Calculated properties

According to PBEsol, Ag2TlFeS4 (I-4) has a total magnetic moment per atom of 0.5 μ_B/atom.

According to r2SCAN, Ta2Zn (Fmmm) (+1% uniaxial strain along [010]) has a near-Fermi-level density of states (DOS, window half-width ≈ 0.2 eV) of 0.695 states/eV per atom, a mean Fermi velocity ⟨vF⟩ of 4.656 10⁵ m/s, an energy difference ΔE with respect to the unstrained lattice of 0.981 meV per atom and a σ (uniaxial, tension positive) of 1.704 GPa.

According to HSE06, Na2MgIBr3 (Immm) (at 1.5 GPa) has an absorption edge at α = 10 μm⁻¹ of 5.645 eV, a 589 nm reflectivity of 7.831 %, an index of refraction n for 589 nm light of 1.777, an extinction coefficient k at 589 nm of 0.000, an index of refraction n for 193 nm light of 2.318 and an extinction coefficient k at 193 nm of 0.352.

At the SevenNet-l3i5+D3(BJ) (machine-learned potential) level, MgGeN2 (magnesium germanium nitride) (Cm) shows a lowest Γ-point phonon frequency excluding acoustic modes (imaginary reported as negative) of 138.2 cm-1.

According to PBEsol, LuMn2Sn2 (I4/mmm) (-3% biaxial strain in the (100) plane) (remark: not the ground state) has a near-Fermi-level density of states (DOS, window half-width ≈ 0.2 eV) of 1.038 states/eV per atom, a maximum local spin moment of 2.993 μ_B, an energy difference ΔE with respect to the unstrained lattice of 9.381 meV per atom and a direction-averaged in-plane stress σip (positive for tension) of -2.489 GPa.

At the WC level, Nb6Cr2Sn (Imm2) (-3% biaxial strain in the (001) plane) shows a near-Fermi-level density of states (DOS, window half-width ≈ 0.2 eV) of 1.037 states/eV per atom.

When unstrained UO2Br (Cmcm) is measured, the volume is 20.63 Å³/atom (diffraction). At the HSE06+D3(BJ) level, UO2Br (Cmcm) (+1.6% uniaxial strain along [100]) shows a cell volume per atom of 20 Å3/atom.

According to HSE03, Mn6NiBi2 (P-62m) (-2% biaxial strain in the (10-10) plane) has a near-Fermi-level density of states (DOS, window half-width ≈ 0.2 eV) of 0.203 states/eV per atom, a maximum local spin moment of 4.479 μ_B, an energy difference ΔE with respect to the unstrained lattice of 3.517 meV per atom and a direction-averaged in-plane stress σip (positive for tension) of -1.463 GPa.

According to r2SCAN, Pt4NiGa (Cmmm) (spins alternating (001) planes) (remark: doubtful: it includes the strain energy of another functional's geometry) has an energy with respect to the ferromagnetically initialized state of 58.47 meV per Ni atom.

According to AM05, TiFe2In (P4/mmm) (spins up-down-up-down) has a total magnetic moment per atom of 0.0 μ_B/atom.

According to PBEsol, Fe4Ir (I4/m) (-1.2% biaxial strain in the (100) plane) has a c of 2.801 Å, a theoretical density of 11.86 g cm⁻³, a mean nearest-neighbour distance of 2.435 Å, a minimum first-shell coordination distance d_min of Ir of 2.523 Å, a distance from Ir to its farthest first-shell neighbor of 2.858 Å and a strain along the (100) plane normal of 1.240 %.

According to HSE06, Ca2ScAgS4 (P2/m) (+2.4% uniaxial strain along [100]) has a theoretical band gap of 1.5 eV.

At the r2SCAN level, zinc-blende manganese mononitride shows a VRH Poisson's ratio of 0.414, a longitudinal wave velocity of the polycrystalline aggregate of 7.732 km/s, a transverse sound velocity vt of the polycrystalline aggregate of 2.963 km/s and a Debye temperature from elastic constants of 473.0 K.

At the HSE06 level, PdCoIn4 (P4/mmm) (remark: without LO-TO splitting) shows a highest optical phonon frequency at Γ of 192 cm-1.

According to HSE06@PBE, a sheet of Sn3S4Se2 has a VBM depth below vacuum of 6.6 eV.

At the r2SCAN+D3(BJ)-ATM level, C2H6IBi (Pbca) shows an enthalpy of formation of -0.2 eV/atom.

At the r2SCAN level, KLiNb2S6 (R3) (+3% biaxial strain in the (10-10) plane, other dimensions held) shows an energy difference ΔE with respect to the unstrained lattice of 7.460 meV per atom and a direction-averaged in-plane stress σip (positive for tension) of 1.508 GPa.

At the vdW-DF level, AgCu7 (P-6m2) (at 9 GPa) shows a near-Fermi-level density of states (DOS, window half-width ≈ 0.2 eV) of 0.288 states/eV per atom.

According to PBEsol, BaIrIn2 (Cmcm) (at 2 GPa) has a theoretical band gap of 0.0 eV.

At the HSE06 level, Mg2Ga2O5 (P6_3/mmc) (on the lattice of Mg2In2O5) shows an absorption edge at α = 10 μm⁻¹ of 3.451 eV, a 589 nm reflectivity of 10.24 %, an index of refraction n for 589 nm light of 1.941, an extinction coefficient k at 589 nm of 0.000, an index of refraction n for 193 nm light of 2.006 and an extinction coefficient k at 193 nm of 0.444.

According to MS-PBEl, Zr6IrSb2 (P-62m) (+2.4% biaxial strain in the (0001) plane) has a near-Fermi-level density of states (DOS, window half-width ≈ 0.2 eV) of 0.666 states/eV per atom.

At the PBEsol level, Cu4In2Sn (R-3m) (at 3 GPa) shows a near-Fermi-level density of states (DOS, window half-width ≈ 0.2 eV) of 0.336 states/eV per atom.

At the PET-OMat-S (machine-learned potential) level, ZrMo3V2N6 (P3m1) (remark: without LO-TO splitting) shows a highest optical phonon frequency at Γ of 596 cm-1.

At the BEEF-vdW level, Mg2Pt4AlGa3 (Fmm2) shows a near-Fermi-level density of states (DOS, window half-width ≈ 0.4 eV) of 0.357 states/eV per atom.

According to PBEsol+DMFT, V4CrCo3 (P4/mmm) (-1% biaxial strain in the (001) plane) has a maximum dynamically screened moment of a d shell in the paramagnetic state of 0.789 μ_B, a maximum short-time (τ = 0) d-shell moment of 1.957 μ_B and a quasiparticle mass enhancement of 1.884.

At the PBEsol level, Mo3Pd (Pm-3n) (on the lattice of Nb3Pd) shows a VRH Poisson's ratio of 0.346, a longitudinal wave velocity of the polycrystalline aggregate of 4.814 km/s, a transverse sound velocity vt of the polycrystalline aggregate of 2.338 km/s and a Debye temperature from elastic constants of 304.8 K.

According to PBEsol, MgNiO2 (Pmmm) has a total magnetic moment per atom of 0.0 μ_B/atom.

According to PBEsol, Sr2TeSeV4O16 (C2/m) (+0.5% uniaxial strain along [100]) has an electron effective mass m* of 1.15 m_0.

According to PET-MAD-S 1.6 (machine-learned potential), Zn2In2GaGe (P1) (-0.8% biaxial strain in the (001) plane) (remark: doubtful) has an energy difference ΔE with respect to the unstrained lattice of 0.713 meV per atom and a direction-averaged in-plane stress σip (positive for tension) of -0.677 GPa.

According to PBEsol, Lu2C2N4O (C2/c) (-1.5% biaxial strain in the (001) plane) has a cell volume per atom of 11 Å3/atom.

According to PET-OMAD-S (machine-learned potential), RbMgSb (P4/nmm) has an enthalpy of formation of -0.6 eV/atom.

At the PBEsol+D3(BJ) level, K3SeF (Pm-3m) shows a single-crystal elastic constant C44 of 13.57 GPa, a VRH Poisson's ratio of 0.241, a longitudinal wave velocity of the polycrystalline aggregate of 4.298 km/s, a transverse sound velocity vt of the polycrystalline aggregate of 2.510 km/s and a Debye temperature from elastic constants of 285.4 K.